Calculations on Ti$_3$SiC$_2$ (space group P6$_3$/mmc, no. 194) with r2SCAN, at 300 K with vibrations yield a volume of 12.1 Å3/atom. Experimentally, it has a volume of 11.89 Å³/atom (diffraction).